{"formula": "chromium germanium carbide MAX phase", "xc": "BEEF-vdW", "cell length a [Å]": 2.957, "lattice parameter c [Å]": 12.045, "measured": "a = 2.95 Å (powder, X-ray diffraction)"}
{"formula": "Co₂Al₅", "sg": "P6₃/mmc", "xc": "vdW-DF-cx", "cell length a [Å]": 7.634, "lattice parameter c [Å]": 7.542, "measured": "a = 7.671, c = 7.62 Å (hexagonal)"}
{"formula": "L12 trinickel aluminide", "xc": "optB88-vdW", "cell length a [Å]": 3.560, "measured": "a = 3.57 Å (L1_2 (γ'), 298 K, stoichiometric)"}
{"formula": "Cr2N", "sg": "P-31m", "xc": "DFT-HSE06", "cell length a [Å]": 4.988, "lattice parameter c [Å]": 4.625, "measured": "a = 4.806, c = 4.478 Å (hexagonal)"}
{"formula": "D022 niobium trialuminide", "xc": "BEEF-vdW", "cell length a [Å]": 3.850, "lattice parameter c [Å]": 8.624, "measured": "a = 3.844, c = 8.605 Å (D022)"}
{"formula": "yttrium chloride (YCl₃)", "sg": "C2/m", "xc": "HSE06+D3", "cell length a [Å]": 6.817, "cell length b [Å]": 11.759, "lattice parameter c [Å]": 6.267, "lattice angle β [°]": 111.24, "measured": "a = 6.92, b = 11.94, c = 6.44 Å (diffraction, on the paper's own axes)"}
{"formula": "C15 HoRh₂", "xc": "vdW-DF-cx", "cell length a [Å]": 7.423, "measured": "a = 7.426 Å (C15 Cu2Mg type)"}
{"formula": "O'3-sodium nickel oxide", "sg": "C2/m", "xc": "DFT-PBE", "cell length a [Å]": 5.479, "cell length b [Å]": 2.857, "lattice parameter c [Å]": 5.621, "lattice angle β [°]": 111.37, "measured": "a = 5.321, b = 2.844, c = 5.582 Å (powder diffraction, on the paper's own axes)"}